Simulation summary

When trigonal NiRu₂ (space group #164) (in the NiCu₂ lattice) is calculated with r2SCAN, the density of states within about 0.2 eV of the Fermi energy is 1.198 states/eV per atom, the Fermi velocity averaged over the Fermi surface is 4.150 10⁵ m/s, the intraband plasma frequency ω_p (isotropic average) is 8.682 eV, the in-plane Drude plasma frequency is 9.267 eV, the ħω_p,c is 7.375 eV and the product of resistivity and electron mean free path, averaged over directions is 3.854 10⁻¹⁶ Ω m². We ran r2SCAN on γ′-TiCo₃ (+1.5% equibiaxial strain in (001)) (remark: doubtful) and found that its mean atomic volume is 11.6 Å³/atom. In experiments on unstrained TiCo3 (Pm-3m), the volume is 11.38 Å³/atom (diffraction). We ran PBEsol on Pt3Zn (space group P-6m2) and found that its mean atomic volume is 14.6 Å³/atom. When Pt3Zn (Pm-3m) is measured, the volume is 14.75 Å³/atom (diffraction). When SrNi2As2 (space group I4/mmm) (+3% biaxial strain in the (100) plane, other dimensions held) is calculated with HSE06, the computed VBM–CBM gap is 0.00 eV. Experiment gives unstrained SrNi2As2 (I4/mmm) a band gap of 0 eV (a metal, no gap). We ran PBEsol on monoclinic Li₂Al₂S₃Se (space group #5) and found that its directionally averaged hole effective mass (harmonic mean) is 0.695 m_0, its Hill shear modulus is 20.18 GPa, its VRH Young's modulus is 52.73 GPa, its maximum phonon frequency at Γ (simulation cell) is 430.2 1/cm, its VRH Poisson's ratio is 0.306 and its polycrystalline longitudinal elastic wave velocity v_l is 5.398 km/s. When tetragonal SrPt₂B₂C (space group #139) is calculated with MS-PBEl, the ΔH_f is -0.49 eV per atom. We ran HSE06 on TaNb2Co2Mo (space group Cmmm) (on the lattice of TaNb2W2Mo) (remark: without LO-TO splitting) and found that its highest phonon wavenumber at q = 0 (without LO–TO splitting) is 222 1/cm. When orthorhombic barium monoaluminate (space group #40) (+1% equibiaxial strain in (001)) is calculated with PBEsol, the mean atomic volume is 14.9 Å³/atom. When unstrained BaAl2O4 (P6322) is measured, the volume is 14.82 Å³/atom (diffraction). When trigonal Zr₂SnSSe₅ (space group #156) is calculated with LDA, the mean atomic volume is 23.8 Å³/atom. When tetragonal NbTi₃C₂N₂ (space group #139) is calculated with GFN1-xTB (tight binding), the minimum optical phonon frequency ω_min at the Γ point (imaginary modes negative) is 141.4 1/cm. We ran PBEsol on tetragonal Sr₂NiZnN (space group #123) and found that its mean atomic volume is 20.4 Å³/atom. When rhombohedral Mg₂Cd₃S₅ (space group #160) (at 1 GPa) is calculated with LDA, the mean atomic volume is 23.1 Å³/atom. We ran PBEsol on tetragonal CaLa₂Zn (space group #99) (remark: without LO-TO splitting) and found that its highest phonon wavenumber at q = 0 (without LO–TO splitting) is 154 1/cm. We ran r2SCAN+D3(BJ) on monoclinic HfTiS₃Se (space group #8) and found that its ⟨d_NN⟩ (Ti site, 6-fold coordination) is 2.502 Å. When SrMg2H6 (space group P4/mmm) (at 4 GPa) is calculated with r2SCAN, the unit cell dimension a is 3.669 Å, the c is 7.831 Å, the ρ_calc is 2.241 g/cm^3, the mean distance to the closest neighbouring atom is 1.944 Å, the shortest Sr–neighbor distance in the first coordination shell is 2.489 Å and the longest Sr bond length in the first coordination shell is 2.594 Å. When FeAsF6 (space group R-3) is calculated with r2SCANh (remark: not the ground state), the computed VBM–CBM gap is 2.23 eV. When tetragonal KMg₄SbBi₂ (space group #123) is calculated with HLE17, the directionally averaged hole effective mass (harmonic mean) is 0.465 m_0. We ran SevenNet-0 (machine-learned potential) on monoclinic YScAg₄ (space group #12) (+0.5% equibiaxial strain in (010)) and found that its strain-induced change in total energy is 0.223 meV atom⁻¹ and its average in-plane stress (tensile positive) is 0.339 GPa. We ran mBEEF on cubic V₃Pb (space group #223) (in the V₃Pt lattice) and found that its computed VBM–CBM gap is 0.00 eV. As measured, unstrained V3Pb (A15, Pm-3n) has a band gap of 0 eV (a metal, no gap). When rhombohedral Cd₃HgSTe₃ (space group #160) is calculated with r2SCAN (remark: doubtful: the gap is so narrow that the bands may be inverted), the directionally averaged hole effective mass (harmonic mean) is 0.095 m_0. When kesterite Cu₂ZnGeTe₄ is calculated with HISS, the mean atomic volume is 27.2 Å³/atom. We ran PBEsol on monoclinic Ge₄Sn (space group #12) and found that its computed VBM–CBM gap is 0.00 eV. When orthorhombic Ga₃AlSb₄ (space group #38) is calculated with HSEsol, the computed direct gap E_g,dir is 1.010 eV. We ran r2SCAN on orthorhombic Nb₆Cu₃Ag (space group #38) (-1.5% equibiaxial strain in (010)) and found that its longest Ag bond length in the first coordination shell is 3.313 Å and its lattice strain perpendicular to the (010) planes is 1.274 %.